When unstrained CdSe (P63mc) is measured, the volume is 28.05 Å³/atom (diffraction). MACE-MPA-0 (machine-learned potential) predicts that wurtzite CdSe [P63mc] (-3% uniaxial strain along [0001]) has a volume per atom of 29.9 Å³/atom.
GGA-PBEsol predicts that OsSbS [P21/c] (+4.5% uniaxial strain along [100], other dimensions held) has a ⟨d_NN⟩ of 2.460 Å, a minimum distance from Os to its nearest neighbors of 2.361 Å and a distance from osmium to the furthest atom in its first coordination sphere of 2.847 Å.